In2AgF7 in #166, uniaxially strained by -1.5% along [0001] / DFT (r2SCAN) / volume 13.2 Å³/atom
MnCo4Te6 in R-3, -3% biaxial strain in the (0001) plane / hybrid DFT (HSE06) (remark: not the ground state; doubtful) / volume 20.9 Å³/atom
K2NbRuO6 in Fm-3m / r²SCAN-L / volume 12.3 Å³/atom
CuPtZr4 in #97 / OFR2 / volume 19.3 Å³/atom
InCuAu2 in #139 / rSCAN / volume 17.1 Å³/atom
CuPtWNb in #25 / MACE-MPA-0 (machine-learned potential) / volume 15.2 Å³/atom
Co4IrTa in #216 / DFT-LDA (remark: doubtful) / volume 11.5 Å³/atom
In8La2SrBa5 in #139, +1% biaxial strain parallel to (100) / PET-OMat-S (machine-learned potential) / volume 36.8 Å³/atom
orthorhombic beryllium silicon nitride in #33 / DFT (r2SCAN) / volume 8.4 Å³/atom [experiment: volume = 8.36 Å³/atom (diffraction)]
CaIrO3-type aluminum(III) oxide, under an applied pressure of 4.5 GPa / PET-MAD-S 1.6 (machine-learned potential) / volume 8.0 Å³/atom [experiment: Al2O3 (R-3c) at ambient pressure: volume = 8.47 Å³/atom (diffraction)]
FePt6Ni in P4/mmm, +1.5% biaxial strain in the (001) plane / EAM (force field) / volume 14.0 Å³/atom
IrFeNd2O6 in #123 / PET-OMat-S (machine-learned potential) / volume 12.4 Å³/atom
CZSiS in #40 / DFT (r2SCAN) / volume 17.9 Å³/atom [experiment: Cu2ZnSiS4 (Pmn21): volume = 18.26 Å³/atom (296 K, diffraction)]
AuAg in P21/m / hybrid DFT (HSE06) / volume 17.6 Å³/atom
ScAgSiSe4 in #82 / PET-OMAD-S (machine-learned potential) / volume 24.8 Å³/atom
Ga2FeCe in #63 / DFT (PBEsol) / volume 17.5 Å³/atom
C28H15N5 in #2, under an applied pressure of 1 GPa / r²SCAN+D3(BJ) / volume 9.4 Å³/atom [experiment: C28H15N5 (P-1) at ambient pressure: volume = 10.91 Å³/atom (293 K, diffraction)]
Nb2ScO6 in #2 / DFT (PBEsol) / volume 11.7 Å³/atom
ZnHgSeTe in #156 / SOGGA / volume 28.1 Å³/atom
CuAsS in #60 / DFT (PBEsol) / volume 18.8 Å³/atom [experiment: CuAsS (Pnma): volume = 19.35 Å³/atom (298 K, diffraction)]
Rh2USi2 in #129 / DFT-LDA / volume 15.7 Å³/atom [experiment: Rh2USi2 (I4/mmm): volume = 16.10 Å³/atom (diffraction)]
SnLa2Br2 in #166, +1% biaxial strain parallel to (0001) / PET-OMat-S+D3(BJ) (machine-learned potential) / volume 35.2 Å³/atom
Ga2Ti6Se in #225 / HISS+SOC / volume 17.4 Å³/atom
BiAgSr in #187 / WC / volume 30.1 Å³/atom [experiment: BiAgSr (P63/mmc): volume = 29.10 Å³/atom (diffraction)]
Zn3SiSe2F6 in #164 / rev-vdW-DF2 / volume 16.8 Å³/atom
A15 AlMo3, uniaxially strained by +1% along [111] / EAM (force field) / volume 16.5 Å³/atom
AgYSSe in #4, under an applied pressure of 4 GPa / MACE-MPA-0 (machine-learned potential) / volume 22.0 Å³/atom
TlCaO6I in #149 / DFT (r2SCAN) / volume 14.1 Å³/atom
Fe3Co4Ga2 in P-3m1 / SevenNet-l3i5 (machine-learned potential) / volume 11.7 Å³/atom
Co2W in #12 / DFT (PBEsol) / volume 11.8 Å³/atom
Si7Ge2Sn5 in #160 / GFN1-xTB (tight binding) / volume 25.9 Å³/atom
NaH6PO6 in #19, under an applied pressure of 5 GPa / SevenNet-0 (machine-learned potential) / volume 8.5 Å³/atom [experiment: NaH6PO6 (P212121) at ambient pressure: volume = 9.77 Å³/atom (diffraction)]